Benchmark for enstatite (MgSiO3)

Volume: lab: 10.43 Å³/atom (diffraction); 10.41 Å³/atom (diffraction); 10.41 Å³/atom (diffraction) | calculated: rigid-ion Morse (force field) 10.77 Å³/atom; PET-OMat-S (machine-learned potential) 10.84 Å³/atom; DFT (r2SCAN) 10.39 Å³/atom; DFT-PBEsol 10.46 Å³/atom
Shear modulus: lab: 75.7 GPa (enstatite, 298 K, Voigt-Reuss-Hill average); 74.9 GPa (enstatite); 76.8 GPa (Brillouin scattering) | calculated: DFT (r2SCAN) 79 GPa
Electronic dielectric constant: lab: 2.66 (along c, 60 K, polarised infrared reflectance); 2.76 (along a, 60 K, polarised infrared reflectance); 2.69 (along b, 60 K, polarised infrared reflectance) | calculated: r²SCAN shifted to the HSE06 gap 2.64; DFT-PBEsol 2.922; hybrid DFT (HSE06) 2.69; DFT (r2SCAN) 2.73; SOGGA 2.907
Poisson's ratio: lab: 0.215 (295 K, Voigt-Reuss-Hill average of measured elastic constants); 0.22 (enstatite) | calculated: DFT (r2SCAN) 0.21